Calculations on MoVO₅ (P4/n) with DFT-PBEsol yield a density of states within about 0.4 eV of the Fermi energy of 0.249 states/eV per atom, a spin polarisation of the electronic states near the Fermi level of 23.06 % and a highest spin moment of any atom of 0.541 μB. Experimentally, MoVO5 (P4/n) has an ordered moment of 0.41 μB (for V, 2 K, neutron powder diffraction). Calculations on W3VSi8 (Cmmm) with DFT-PBEsol yield an average volume per atom of 13.2 Å³ per atom. Calculations on InHf₂N (R3̄m) (-1% strain applied along the [112̄0] axis) with DFT-PBEsol yield an average volume per atom of 16.3 Å³ per atom. Calculations on YInTlLaSe₄ (P2/m) with DFT-HSE06 yield a theoretical Eg^dir of 1.698 eV. With DFT-HSE06, we obtain for Al₃Cu₆Eu₂Ba (C2/m) (+3.6% (010) biaxial strain, out-of-plane dimension fixed) a theoretical E_gap of 0.00 eV. With DFT-r2SCAN, we obtain for Pb3CdSeTe3 (Cm) an average volume per atom of 32.2 Å³ per atom. With DFT-HSE06, we obtain for In4NP2As (I-42m) (remark: doubtful: it includes the strain energy of another functional's geometry) a total energy minus that of the Pmm2 configuration in which 29% of pairs are unlike of -24.43 meV/atom. With MS-B86bl, we obtain for ordered In₀.₅Al₀.₅P₀.₇₅Sb₀.₂₅ (R3m) (remark: doubtful: it includes the strain energy of another functional's geometry) an E_f of -0.28 eV/atom. Calculations on Cu₂Rh₃ (R3̄m) with DFT (LDA) yield an average volume per atom of 12.5 Å³ per atom. Calculations on ordered PbZn₂S₀.₅Se₂.₅ (P3m1) with DFT-HSE06 yield a ρ_calc of 5.696 g/cc, an average nearest-neighbor distance ⟨dNN⟩ of 2.552 angstrom, a unit cell dimension a of 4.057 angstrom, a c lattice constant of 22.56 angstrom and an average Zn-site bond length (4 nearest neighbors) of 2.472 angstrom. With DFT (LDA), we obtain for SnBr2I2 (C2/c) (at 1.5 GPa) (remark: doubtful) a reciprocal of the direction-averaged inverse hole effective mass of 1.485 m_e. Calculations on CaSnTe2 (P4/mmm) with PET-MAD-S 1.6 (machine-learned potential) yield a modulus of rigidity (Hill average) of 24.59 GPa, an E_VRH of 61.59 GPa, an elastic stiffness c11 of 73.35 GPa, an elastic stiffness c12 of 39.48 GPa, an elastic stiffness c13 of 11.29 GPa and an elastic stiffness c33 of 102.8 GPa. Calculations on wurtzite InSb (P6₃mc) with PBEsol+D3 yield an E_f of -0.07 eV/atom. In experiments on InSb (zincblende, F-43m), the formation enthalpy is -30.5 kJ/mol (300 K). With PET-OMAD-S (machine-learned potential), we obtain for Ca₄Se₃ (R3̄m) (+1.5% (112̄0) biaxial strain, out-of-plane dimension fixed) an energy relative to the unstrained structure of 3.276 meV/atom and an avg. in-plane stress (+ = tension) of 1.272 GPa. Calculations on Al₂NP (R3m) (under 4 GPa) with DFT-PBEsol yield an average volume per atom of 14.4 Å³ per atom. Calculations on CrHfZr₄N₆ (C2/m) with DFT-HSE06 yield a net magnetic moment μ of 0.15 Bohr magnetons per atom.